Cd<sub>6</sub>S<sub>3</sub>SeTe<sub>2</sub> [P3m1] by Stillinger-Weber (force field) (remark: without LO-TO splitting) -> highest phonon wavenumber at q = 0 (without LO–TO splitting) 359 cm^-1
B<sub>2</sub>NAs [R3m] by DFT (PBEsol) (remark: without LO-TO splitting) -> highest phonon wavenumber at q = 0 (without LO–TO splitting) 975 cm^-1
CoNiSi<sub>4</sub> [P4/mmm] by GFN1-xTB (tight binding) (remark: without LO-TO splitting) -> highest phonon wavenumber at q = 0 (without LO–TO splitting) 353 cm^-1
HfS<sub>2</sub> (hafnium disulfide), two-dimensional (2D) nanosheet, uniaxially strained in-plane by +3%, normal to a shortest lattice vector by r²SCAN+rVV10 (remark: without LO-TO splitting) -> highest phonon wavenumber at q = 0 (without LO–TO splitting) 323 cm^-1
TiHfCN [P4/mmm] by DFT (PBE) (remark: without LO-TO splitting) -> highest phonon wavenumber at q = 0 (without LO–TO splitting) 592 cm^-1
Cs<sub>2</sub>Sn<sub>2</sub>Cl<sub>3</sub>Br<sub>3</sub> [P4mm] by PET-OMat-S (machine-learned potential) (remark: without LO-TO splitting) -> highest phonon wavenumber at q = 0 (without LO–TO splitting) 197 cm^-1
α-CsPbI3 [Pm-3m], at 0.5 GPa by PET-OMat-S (machine-learned potential) (remark: without LO-TO splitting) -> highest phonon wavenumber at q = 0 (without LO–TO splitting) 74 cm^-1
2H-MoTe2 [P63/mmc], +1% uniaxial strain along [11-20] by r²SCAN+rVV10 (remark: without LO-TO splitting) -> highest phonon wavenumber at q = 0 (without LO–TO splitting) 292 cm^-1; vs measured: unstrained MoTe2 (P63/mmc): highest zone-centre phonon 290 cm⁻¹ (micro-Raman)